Computed values

We ran GGA-PBEsol on orthorhombic Cu4AsTe3 in Fmm2 and found that its volume is 21 Å3/atom.
When tetragonal Na4PbS4 (sodium lead sulfide) in P-421c is calculated with r²SCAN, the volume is 24 Å3/atom.
We ran r²SCAN on orthorhombic LuZrTaO6 (lutetium zirconium tantalum oxide) in Pmn21 and found that its volume is 12 Å3/atom.
We ran GGA-PBEsol on monoclinic CaLiC2N in C2/m and found that its volume is 12 Å3/atom.
We ran r²SCAN on CsPbBi in Pc and found that its volume is 44 Å3/atom.
We ran r2SCAN+rVV10 on rhombohedral Ag3Te4Cl in R3m and found that its volume is 32 Å3/atom.
We ran r²SCAN on hexagonal ScMn6Si6 (scandium manganese silicide) in P6/mmm and found that its volume is 13 Å3/atom.
We ran GGA-PBE on LaAuGe in F-43m and found that its volume is 26 Å3/atom. Experiment gives LaAuGe (P63mc) a volume of 23.45 Å³/atom (diffraction).
We ran r2SCAN+U on FeP2O7 in P21 and found that its volume is 14 Å3/atom.
When InF in P4/nmm (no spin) is calculated with r2SCAN+U, the volume is 20 Å3/atom.
We ran GGA-PBE on orthorhombic Pt-Ga compound Pt2Ga in Pnma and found that its volume is 15 Å3/atom. As measured, Pt2Ga (Pmma) has a volume of 14.74 Å³/atom (diffraction).
When orthorhombic BaLiI2Br in Cmcm is calculated with r²SCAN, the volume is 35 Å3/atom.
When monoclinic CoBa2Si2O7 is calculated with r2SCAN+U, the volume is 15 Å3/atom. Measurements on it find a volume of 14.91 Å³/atom (diffraction).
We ran r2SCAN+rVV10 on tetragonal UNI in P4/nmm and found that its volume is 24 Å3/atom. As measured, it has a volume of 24.43 Å³/atom (diffraction).
When brunogeierite (Fe2GeO4) is calculated with r2SCAN+U, the volume is 11 Å3/atom. In the lab, it shows a volume of 10.63 Å³/atom (diffraction).
We ran r2SCAN+U on monoclinic Sr2VO4 (strontium vanadium oxide) in P21/c and found that its volume is 15 Å3/atom. As measured, Sr2VO4 (I4/mmm) has a volume of 13.22 Å³/atom (diffraction).
We ran r2SCAN+rVV10 on hexagonal Pa-Bi compound Pa5Bi3 in P63/mcm and found that its volume is 28 Å3/atom.
We ran r²SCAN on Rh2Al3 in P-3m1 and found that its volume is 15 Å3/atom.
We ran LDA on orthorhombic Ba-Hg-Al compound BaHgAl in Pnma and found that its volume is 26 Å3/atom.
We ran r2SCAN+U on paramontroseite VO2 and found that its volume is 11 Å3/atom. In the lab, it shows a volume of 11.21 Å³/atom (diffraction).
When Ba2AlSbO6 in Fm-3m is calculated with r2SCANh, the volume is 13 Å3/atom.
We ran GGA-PBE on CsCl-type RhMg and found that its volume is 15 Å3/atom. In the lab, it shows a volume of 14.88 Å³/atom (diffraction).
When tetragonal SnPtIrYSi in P4/nmm is calculated with r²SCAN, the volume is 19 Å3/atom.
We ran r²SCAN on cubic NiMn2Se4 (nickel manganese selenide) in Fd-3m and found that its volume is 20 Å3/atom.
When hexagonal Co-Pt compound Co7Pt in P-6m2 is calculated with r²SCAN, the volume is 11 Å3/atom.
When tetragonal KAgCl4 (potassium silver chloride) in I4/mcm is calculated with GGA-PBE, the volume is 31 Å3/atom.
We ran r²SCAN on monoclinic LiTaWO6 (lithium tantalum tungsten oxide) in C2/m and found that its volume is 12 Å3/atom.
When EuYO2(OH)2 in P21/m is calculated with r2SCAN+rVV10, the volume is 11 Å3/atom.
When AgPbF8 in P21/c is calculated with GGA-PBE, the volume is 18 Å3/atom.
When tetragonal Mn-Fe-Co compound Mn4Fe5Co in P4mm is calculated with r²SCAN, the volume is 13 Å3/atom.
We ran r2SCAN+rVV10 on trigonal Rb2AgCrCl6 (rubidium silver chromium chloride) in P-3m1 and found that its volume is 27 Å3/atom.
When monoclinic Pb2SiS4 in P21 is calculated with GGA-PBE, the volume is 27 Å3/atom. When Pb2SiS4 (P21/c) is measured, the volume is 24.43 Å³/atom (diffraction).